## triclinic MgNa4O3 (space group P-1)
r2SCAN results
crystallographic density Dx: 2.45 g/cm^3
cohesive energy of the solid: 3.52 eV/atom

## monoclinic AsGeNaO5 (space group C2/c)
the RPA on the volume (on PBEsol's orbitals) results
volume in the random-phase approximation: 11.06 Å3/atom

## ZrVSe4 (space group P2/m), double counting: fixed, kelvin: 600
PBEsol+DMFT at 600 K with a fixed double counting, paramagnetic results
computed paramagnetic-phase band gap from dynamical mean-field theory: 0.0 eV
mass enhancement m*/m from DFT+DMFT: 2.0
γ per formula unit (DMFT): 27.8 mJ/(mol K²)
max. long-lived local moment mz (DMFT, PM phase): 1.1 μB
largest equal-time local moment ⟨m_z²⟩^(1/2) from dynamical mean-field theory (DMFT): 2.04 μB

## UO3 (space group Pm-3m)
HSE06 results
cell volume per atom: 17 Å3/atom
measured: volume = 17.82 Å³/atom (diffraction)

## tetragonal Ce3Co7P5 (space group I-4m2)
PBE results
crystallographic density Dx: 7.58 g/cm^3
cohesive energy of the solid: 5.29 eV/atom
DOS at the Fermi level: 0.69 per eV per atom

## trigonal AlBO8Rb2Ti2 (space group P3), start: r²SCAN
GW (G0W0@r²SCAN) results
computed Eg: 6.8 eV

## triclinic Cd2F13LiTe2 (space group P1)
r²SCAN+D4 results
E_f: -2.4 eV/atom

## hexagonal BBeLa (space group P-6m2)
r2SCAN results
cell volume per atom: 17 Å3/atom

## orthorhombic CMn2O6Se (space group Pmc21)
r²SCANh results
r2SCANh band gap: 4.54 eV
ΔEg (smallest vertical gap minus band gap, r²SCANh): 0.12 eV

## orthorhombic CaPdSr (space group Pnma)
r2SCAN results
total magnetic moment per atom: 0.0 μB/atom

## Rb2AgVSe4 (space group Fddd)
PBE results
total magnetic moment per atom: 0.0 μB/atom

## trigonal Fe4Mn5Si3 (space group P-3m1), double counting: fixed, kelvin: 600
PBEsol+DMFT at 600 K with a fixed double counting, paramagnetic results
computed paramagnetic-phase band gap from dynamical mean-field theory: 0.0 eV
max. long-lived local moment mz (DMFT, PM phase): 2.7 μB
largest equal-time local moment ⟨m_z²⟩^(1/2) from dynamical mean-field theory (DMFT): 3.04 μB

## orthorhombic BCoTa (space group Pnma)
PBE results
computed Eg: 0.0 eV

## monoclinic Ag5Al2Fe3S10 (space group Pm)
r2SCAN results
site magnetic moment (max.): 3.48 μB
energy of the lowest non-ferromagnetic order relative to the ferromagnetic state: -332.2 meV per magnetic atom

## monoclinic HfMn4Rh6Ti (space group C2/m)
r2SCAN results
crystallographic density Dx: 10.04 g/cm^3
energy relative to the most stable decomposition products: -15 meV atom⁻¹
cohesive energy of the solid: 5.43 eV/atom
DOS at the Fermi level: 0.20 per eV per atom

## YOCl (space group R-3m)
vdW-DF3-opt2 results
computed offset of the lowest direct gap above the band gap Eg in a free-standing single layer: 0.36 eV
ionisation energy of a free-standing layer: 8.12 eV
vacuum-level shift from one side of a freestanding layer to the other: 0.00 eV
computed band gap increase from bulk to freestanding monolayer: 0.13 eV
net sheet magnetisation of a free-standing layer: 0 μB per nm²

## (10-17) rhombohedral CMn2N3 surface (space group R-3m)
r2SCAN results
surface energy σ: 1.0 J/m²

## tetragonal F6HfMg (space group P42/m)
HSE06 results
computed Eg: 9.4 eV

## monoclinic Cl6CoNb (space group C2), double counting: following, kelvin: 600
PBEsol+DMFT at 600 K results
magnetic-ion contribution to the states at the poorer edge of that gap: 0.0 %

## triclinic Cl6NbS2Ta (space group P-1), compare: mixture
PBEsol against the same mixture results
PBEsol energy relative to the mixture of competing phases: 65 meV atom⁻¹

## tetragonal OTaYb (space group P4/nmm)
PBE results
cell volume per atom: 16 Å3/atom

## cubic CsNa2Sb (space group Fm-3m)
r²SCAN+rVV10 results
G-modulus: 11 GPa
Young's modulus of elasticity: 27 GPa

## monoclinic Cl9Fe2K3 (space group C2)
r²SCAN+U+rVV10 results
energy of the lowest non-ferromagnetic order relative to the ferromagnetic state: -60 meV per magnetic atom

## trigonal AuCrF6K2 (space group P-3m1)
PBE with spin-orbit coupling in second variation results
orbital part of the moment on the most strongly magnetic atom with the Perdew-Burke-Ernzerhof functional: -0.028 μB

## SrTi(BO3)2 (space group R-3)
HSE06 results
computed lowest direct bandgap: 4.96 eV

## GdIr2Sn (space group Fm-3m)
PBE results
cell volume per atom: 19 Å3/atom

## D03 Fe3Co (space group Fm-3m)
r2SCAN results
cell volume per atom: 11 Å3/atom

## trigonal Cl4O3S2 (space group P3)
HSE06 results
computed lowest direct bandgap: 3.37 eV

## triclinic AlMnO6Sb2 (space group P-1)
r²SCAN+rVV10 results
cell volume per atom: 14 Å3/atom

## post-aragonite SrCO3 (space group Pmmn)
HSE06 results
total magnetic moment per atom: 0.0 μB/atom

## orthorhombic BrFFe (space group Cmmm)
r²SCAN+rVV10 results
E_f: -1.5 eV/atom

## tetragonal Fe4S5Zn (space group P4/n)
r2SCAN results
total magnetic moment per atom: 0.0 μB/atom